Simulation summary

Ti2Mo2SSe7 in P3m1 by rVV10 → compression modulus 46 GPa
VZr2 intermetallic in P6/mmm by HSE06 hybrid DFT → computed electronic band gap 0.00 eV
MgRh5 intermetallic in R32, at a pressure of 6 GPa by GGA-PBEsol → lowest ω_opt(Γ) (< 0 if imaginary) 125.5 1/cm
Ca3STe2 in P-3m1, fixed Sr3STe2 cell by GGA-PBEsol → computed minimum vertical band gap 2.043 eV
TaC (tantalum carbide) in P-62m by WC → mean density of states in a window of roughly ±0.4 eV centred on EF 0.575 states/eV per atom
TaAuNi2 intermetallic in I4/mmm by rMS-RPBEl → cell volume per atom 13.7 Å^3/atom
TaMoPtNi intermetallic in Pmmm by SCAN → formation energy -0.43 eV atom⁻¹
B2NP in P3m1, (11-20) biaxial strain, ε = -1.5% by GGA-PBEsol → ΔE vs. the undeformed cell 7.730 meV per atom, mean in-plane stress (negative in compression) -9.636 GPa
LaTiP2 (lanthanum titanium phosphide) in R-3m by LAK → mean density of states in a window of roughly ±0.2 eV centred on EF 0.537 states/eV per atom, Fermi-surface average of vF 4.251 10⁵ m/s
Bi2Sc2AlN5 (bismuth scandium aluminum nitride) in R3m by PET-OMat-S (machine-learned potential) → elastic stiffness constant C44 88.68 GPa, Hill-averaged Poisson ratio 0.283, longitudinal acoustic velocity (polycrystalline average) 5.649 km/s, transverse acoustic velocity vT in polycrystalline form 3.109 km/s, ΘD (elastic) 439.0 K
SnSi3 (tin silicide) in P-3m1 by SCAN0 (remark: doubtful) → computed minimum vertical band gap 1.436 eV
LaLuScCu3 intermetallic in I4/mmm by MACE-MPA-0 (machine-learned potential) → lowest ω_opt(Γ) (< 0 if imaginary) 24.77 1/cm
MgCu2In intermetallic in Fm-3m by r2SCAN meta-GGA → formation energy -0.10 eV atom⁻¹
D019 Fe3Sn in P63/mmc by MACE-MPA-0 (machine-learned potential) (remark: without LO-TO splitting) → ω_max(Γ) 183 1/cm
Sc3AlGeO8 in Cm by MACE-MPA-0+D3(BJ) (machine-learned potential) → cell volume per atom 11.3 Å^3/atom
AlB2-type ZrB2 in P6/mmm, -0.5% biaxial strain in the (10-10) plane by SCAN → computed electronic band gap 0.00 eV
CdHg4Se3Te2 in Imm2, (001) biaxial strain, ε = +0.8% by r2SCAN meta-GGA → ΔE vs. the undeformed cell 0.449 meV per atom, mean in-plane stress (negative in compression) 0.276 GPa
Pd3Ag in Pm-3m by EAM (force field) → lowest ω_opt(Γ) (< 0 if imaginary) 126.7 1/cm
GaBNP in P3m1, at 2 GPa by r2SCAN-L → computed electronic band gap 0.70 eV
Hf3Ru2Au in P4/mmm by MACE-MPA-0 (machine-learned potential) → lowest ω_opt(Γ) (< 0 if imaginary) 45.89 1/cm
YRh2Sn intermetallic in I4/mmm by HSE06 hybrid DFT (remark: doubtful: differences from other cells or methods may come from unequal k-meshes, smearings or other settings; without LO-TO splitting) → ω_max(Γ) 214 1/cm
RuRh2Pt intermetallic in P4/mmm by GGA-PBEsol → ΘD (elastic) 462.5 K
ZrCuIn intermetallic in F-43m by GGA-PBEsol → compression modulus 111 GPa
Lu3Ag2Al in P-3m1 by PET-OMAD-S (machine-learned potential) → Hill shear modulus 30.57 GPa, polycrystalline Young's modulus (Hill) 80.95 GPa, elastic stiffness constant C11 125.1 GPa, elastic stiffness constant C12 59.66 GPa, elastic stiffness constant C13 46.17 GPa, elastic stiffness constant C33 136.3 GPa
Sn3SeS5 in R3 by r2SCAN+D3(BJ) → unit-cell edge length a 6.384 Å, cell parameter along the c axis 18.05 Å, volumetric mass density 4.656 g cm⁻³, average nearest-neighbour interatomic distance 2.581 Å, minimum first-shell coordination distance d_min of Sn 2.568 Å, longest center-to-vertex distance in the Sn coordination polyhedron 2.683 Å
Mg3Zn4O7 (magnesium zinc oxide) in R3m, (0001) biaxial strain, ε = +2% by rigid-ion Morse (force field) → cell volume per atom 12.1 Å^3/atom
α-HgS, +2.25% [0001]/[1-100] shear strain by DFT-LDA (remark: without LO-TO splitting) → ω_max(Γ) 325 1/cm; vs expt.: unstrained HgS (P3121): highest zone-centre phonon = 342 cm⁻¹ (Raman and infrared spectroscopy)
Rb2TlKH4 in Cmmm by revPBE0 → cell volume per atom 25.5 Å^3/atom
CsRbAg2BrCl3 in Cm by MS1 → formation energy -1.25 eV atom⁻¹
La3SeS2 in P-3m1 by GGA-PBEsol (remark: without LO-TO splitting) → ω_max(Γ) 266 1/cm
TaWNb2P4 (tantalum tungsten niobium phosphide) in Fmm2 by DFT-LDA → cell volume per atom 15.1 Å^3/atom
Ca2N2H in C2/c, fixed Ba2N2H cell by GGA-PBEsol → lowest ω_opt(Γ) (< 0 if imaginary) -201.0 1/cm